Calculated properties

FeReZr [Amm2]
functional: DFT-PBE
lattice constant a: 8.383 Å
lattice constant b: 5.146 Å
lattice constant c: 8.947 Å

MoS₂ (molybdenum(IV) sulfide), nanosheet, -2% biaxial strain in its plane
functional: DFT-r2SCAN
work function: 5.8 eV

MoSSe [P6̄m2]
functional: r2SCAN+rVV10
lowest optical phonon at the zone centre (negative if imaginary): 28.45 cm⁻¹

α-quartz SiO2 [P3221]
functional: DFT-PBE
formation energy: -2.8 eV/atom
expt.: formation enthalpy = -910.7 kJ/mol (alpha quartz, single crystal, 298.15 K)

AuBiF4 [Cmmm]
functional: PBE+D4
calculated smallest direct gap: 0.517 eV

Pd₆AlBBi [P6̄]
functional: revTPSS
remark: doubtful: it includes the strain energy of another functional's geometry
formation energy: -0.4 eV/atom

ZrSi (zirconium monosilicide) [Cmmm]
functional: DFT-r2SCAN
formation energy: -0.6 eV/atom
expt.: ZrSi (phase not stated): formation enthalpy = -0.768 eV/atom (298 K)

TaSbO₅ [I4mm], at 2.5 GPa
functional: DFT-PBE
remark: doubtful
hole mass (harmonic mean over directions): 1.535 m_e

CdCaGeP₂ [P6₃mc], +1% uniaxial strain along [11-20]
functional: DFT-r2SCAN
remark: doubtful: the gap is so narrow that the bands may be crossed or inverted
calculated band gap: 0.1 eV

CuO [Fm-3m], at 8 GPa
functional: DFT-r2SCAN
density of states at the Fermi level: 0.689 states/eV per atom
mean Fermi velocity: 4.859 10⁵ m/s

Hf₃LaBaLiO₉ [P3m1]
functional: DFT-PBE
volume: 14 Å³/atom

In₂Ag [R3m], +0.75% uniaxial strain along [11-20]
functional: DFT-PBE
remark: doubtful: the cells may differ in a second way, such as a distortion that only some of them made, so their differences needn't come from the stated change
volume: 24 Å³/atom
expt.: unstrained In2Ag (I4/mcm): volume = 22.17 Å³/atom (diffraction)